Computed values

formula	space group	case	observed	theory	remark	result
zinc-blende MgSe	F-43m	-	-	PET-MAD-S 1.6 (machine-learned potential)	-	G_VRH 17.41 GPa; E_Hill 46.50 GPa; total energy per atom referenced to the wurtzite (B4) structure 2.00 meV per atom; ν_VRH 0.336; polycrystalline P-wave velocity 4.653 km/s; S-wave velocity of the polycrystalline material 2.315 km/s
C2SiTa	#156	-	-	PET-MAD-S 1.6 (machine-learned potential)	-	G_VRH 112.0 GPa; E_Hill 285.1 GPa; elastic stiffness constant C11 368.4 GPa; elastic stiffness constant C12 90.49 GPa; elastic stiffness constant C13 137.9 GPa; elastic stiffness constant C33 422.1 GPa
Sn3N4 (tin nitride)	#220	-	Sn3N4 (γ, spinel, Fd-3m): shear modulus = 64 GPa (nanoindentation), Vickers hardness = 11 GPa	PET-OMat-S (machine-learned potential)	-	G_VRH 43.87 GPa; E_Hill 113.1 GPa; relative energy E_rel (reference: P63/m structure) 19.73 meV per atom; ν_VRH 0.289; hardness (Vickers, empirical estimate) 6.624 GPa; polycrystalline P-wave velocity 4.803 km/s
CdSnSSe	P4/mmm	-	-	PET-MAD-S 1.6 (machine-learned potential)	-	G_VRH 27.55 GPa; E_Hill 71.63 GPa; elastic stiffness constant C11 100.3 GPa; elastic stiffness constant C12 57.74 GPa; elastic stiffness constant C13 29.34 GPa; elastic stiffness constant C33 105.2 GPa
ordered Hg0.25Mg0.75S0.5Se0.5	#35	-	-	GGA-PBEsol	-	G_VRH 15.89 GPa; E_Hill 43.36 GPa; ν_VRH 0.364; polycrystalline P-wave velocity 4.245 km/s; S-wave velocity of the polycrystalline material 1.963 km/s
NaSbSn	#186	-	-	RPBE	-	G_VRH 11.27 GPa; E_Hill 28.76 GPa; elastic stiffness constant C11 47.08 GPa; elastic stiffness constant C12 14.17 GPa; elastic stiffness constant C13 14.45 GPa
TaNbC2	P3m1	-	-	MACE-MPA-0 (machine-learned potential)	-	G_VRH 80.04 GPa; E_Hill 220.7 GPa; highest zone-center phonon frequency of the computed cell 520.8 cm-1; energy difference ΔE with respect to the P-6m2 arrangement having 33% dissimilar-atom pairs -1.404 meV per atom
chalcopyrite cadmium tin phosphide	-	on the lattice of CdSnAs2	-	GGA-PBEsol	doubtful	G_VRH 27.62 GPa; E_Hill 66.37 GPa; elastic stiffness constant C11 63.47 GPa; elastic stiffness constant C12 23.36 GPa; elastic stiffness constant C13 24.21 GPa; elastic stiffness constant C33 63.18 GPa
Si2TaV	#47	-	-	PET-MAD-S 1.6 (machine-learned potential)	-	G_VRH 81.96 GPa; E_Hill 210.4 GPa; ν_VRH 0.284; polycrystalline P-wave velocity 5.686 km/s; S-wave velocity of the polycrystalline material 3.123 km/s; Debye temperature from elastic constants 427.7 K
Ni3Pd	R-3m	-	-	EAM (force field)	-	G_VRH 59.57 GPa; E_Hill 158.1 GPa; elastic stiffness constant C11 253.6 GPa; elastic stiffness constant C12 113.2 GPa; elastic stiffness constant C13 93.77 GPa; elastic stiffness constant C33 263.9 GPa
Ba2O6RuSn	#123	-	-	SevenNet-l3i5 (machine-learned potential)	-	G_VRH 80.98 GPa; E_Hill 206.2 GPa; elastic stiffness constant C11 271.2 GPa; elastic stiffness constant C12 96.15 GPa; elastic stiffness constant C13 92.54 GPa; elastic stiffness constant C33 260.9 GPa
SiC7	P-43m	-	-	GFN1-xTB (tight binding)	-	G_VRH 282.6 GPa; E_Hill 683.9 GPa; elastic stiffness constant C11 677.3 GPa; elastic stiffness constant C12 251.3 GPa; elastic stiffness constant C44 341.4 GPa
CIn2S	#156	-	-	MACE-MPA-0 (machine-learned potential)	-	G_VRH 18.24 GPa; E_Hill 47.74 GPa; elastic stiffness constant C11 86.38 GPa; elastic stiffness constant C12 34.39 GPa; elastic stiffness constant C13 15.23 GPa; elastic stiffness constant C33 75.57 GPa
Mg3S5SeZn3	#156	-	-	PET-MAD-S 1.6 (machine-learned potential)	-	G_VRH 25.32 GPa; E_Hill 67.03 GPa; elastic stiffness constant C11 100.2 GPa; elastic stiffness constant C12 49.02 GPa; elastic stiffness constant C13 39.30 GPa; elastic stiffness constant C33 114.9 GPa
gray selenium	-	-	shear modulus = 6.46 GPa (gray), Young's modulus = 23.4 GPa (hexagonal, isotropic average of single-crystal elastic constants, ultrasonics), C11 = 18.6 GPa (trigonal, single crystal, 298 K), C12 = 7.1 GPa (hexagonal, single crystal, 300 K), C13 = 20.2 GPa (single crystal)	r2SCAN meta-GGA	-	G_VRH 7.74 GPa; E_Hill 19.66 GPa; elastic stiffness constant C11 13.47 GPa; elastic stiffness constant C12 5.41 GPa; elastic stiffness constant C13 13.83 GPa
B2MoRe	#109	-	-	MACE-MPA-0 (machine-learned potential)	-	G_VRH 158.4 GPa; E_Hill 418.0 GPa; elastic stiffness constant C11 608.7 GPa; elastic stiffness constant C12 278.6 GPa; elastic stiffness constant C13 322.8 GPa; elastic stiffness constant C33 436.5 GPa
Ba2PbHfO6	P4/mmm	-	-	r2SCAN meta-GGA	-	G_VRH 87.57 GPa; E_Hill 219.3 GPa
Lu2NP	#123	-	-	MACE-MPA-0 (machine-learned potential)	-	G_VRH 89.79 GPa; E_Hill 220.6 GPa; elastic stiffness constant C11 243.3 GPa; elastic stiffness constant C12 110.4 GPa; elastic stiffness constant C13 58.09 GPa; elastic stiffness constant C33 279.0 GPa
wurtzite GaN	P63mc	-	shear modulus = 120 GPa (isotropic average), Young's modulus = 294 GPa, C11 = 374 GPa (wurtzite), C12 = 145 GPa (single crystal, 300 K), C13 = 106 GPa (wurtzite, single crystal, bulk)	GGA-PBEsol	-	G_VRH 108.2 GPa; E_Hill 272.5 GPa; elastic stiffness constant C11 346.0 GPa; elastic stiffness constant C12 127.3 GPa; elastic stiffness constant C13 91.62 GPa
zinc-blende cadmium selenide	#216	-	CdSe (F-43m): Young's modulus = 53 GPa (film, on GaSb (211)B substrate, nanoindentation); CdSe (P63mc): shear modulus = 15.3 GPa	PW91	-	G_VRH 14.64 GPa; E_Hill 39.86 GPa; elastic stiffness constant C11 59.02 GPa; elastic stiffness constant C12 42.39 GPa; elastic stiffness constant C44 21.38 GPa
anti-Ruddlesden–Popper Ca4As2O	I4/mmm	-	-	DFT-LDA	-	G_VRH 47.56 GPa; E_Hill 114.8 GPa; elastic stiffness constant C11 147.7 GPa; elastic stiffness constant C12 22.58 GPa; elastic stiffness constant C13 30.48 GPa
orthorhombic tin selenide	#62	-	shear modulus = 16 GPa (α), Young's modulus = 39 GPa (α), Poisson's ratio = 0.37 (ultrasonic pulse echo)	rev-vdW-DF2	-	G_VRH 18.36 GPa; E_Hill 45.66 GPa; ν_VRH 0.243
CMoNTi	#156	-	-	MACE-MPA-0 (machine-learned potential)	-	G_VRH 115.6 GPa; E_Hill 309.2 GPa; elastic stiffness constant C11 485.0 GPa; elastic stiffness constant C12 199.0 GPa; elastic stiffness constant C13 237.7 GPa; elastic stiffness constant C33 551.4 GPa
wurtzite SiGe	P63mc	-	-	Tersoff (force field)	-	G_VRH 56.95 GPa; E_Hill 140.0 GPa; relative energy E_rel (reference: R3 structure) -301.4 meV per atom; ν_VRH 0.230; hardness (Vickers, empirical estimate) 8.599 GPa; polycrystalline P-wave velocity 6.424 km/s